At the r2SCAN meta-GGA level, V₃GeC in Cmcm, orthorhombic shows a net spin moment of 0.0 μB/atom.
At the r²SCAN+U level, NiAsO₃ in P3̄1m, trigonal (temperature: 300) (remark: without scattering by spins) shows a lattice thermal conductivity along the most conductive direction at 300 K (BTE, r2SCAN+U) of 21.23 W m⁻¹ K⁻¹, a r2SCAN+U BTE mean phonon thermal conductivity at 300 K neglecting phonon-isotope scattering of 19.24 W m⁻¹ K⁻¹, an a-axis lattice thermal conductivity κ_lat at 300 K (r2SCAN+U, phonon BTE) of 21.23 W m⁻¹ K⁻¹, a r2SCAN+U phonon thermal conductivity in the b direction at 300 K from the Boltzmann transport equation of 21.23 W m⁻¹ K⁻¹ and a c-axis lattice thermal conductivity at 300 K from the Boltzmann transport equation with r2SCAN+U of 14.75 W m⁻¹ K⁻¹.
According to phonons at Γ and the response to a field (r²SCAN), LiBO₂ in I4̄2d, tetragonal has a total (electronic + ionic) dielectric constant passed to AMSET of 7.7 and an effective polar phonon energy of 116 meV.
At the r²SCANh level, gahnite (ZnAl₂O₄) (remark: without LO-TO splitting) shows a highest Γ-point phonon frequency of 793 cm⁻¹. Experimentally, ZnAl2O4 (Fd-3m) has a highest zone-centre phonon of 758 cm⁻¹ (single crystal, Raman).
According to HSE06 hybrid DFT, Sn2MoO6 in P21/c has a cell volume per atom of 12 A^3/atom.
According to r²SCAN+U, spinel Ni₂GeO₄ has a r2SCAN+U BTE phonon MFP at 50% thermal conductivity accumulation at 300 K of 183.3 nm and a 4-phonon to total scattering rate ratio τ_4ph⁻¹/τ_tot⁻¹ for heat-carrying modes (phonon BTE, r2SCAN+U, 300 K) of 3.0 %.
At the r2SCAN meta-GGA level, the platinum aluminum oxide PtAlO₄ in I4₁md, tetragonal (remark: without scattering by electrons or spins) shows an aa component of the lattice thermal conductivity tensor at 300 K (BTE with r2SCAN force constants) of 40.09 W m⁻¹ K⁻¹, a lattice contribution to the thermal conductivity along b at 300 K (Boltzmann transport, r2SCAN meta-GGA) of 40.09 W m⁻¹ K⁻¹, a phonon thermal conductivity along the c axis at 300 K from r2SCAN Boltzmann transport calculations of 43.92 W m⁻¹ K⁻¹, a r2SCAN-BTE orientationally averaged lattice thermal conductivity at 300 K in the isotopically pure limit of 41.68 W m⁻¹ K⁻¹ and a highest principal lattice thermal conductivity (LTC) at 300 K from an r2SCAN phonon BTE calculation of 43.92 W m⁻¹ K⁻¹.
According to r²SCAN, with independent particles, B2 CoAl in Pm3̄m, cubic has an extinction coefficient k of the film at 193 nm of 2.01 and a Re(ñ) of the film at 193 nm of 2.47.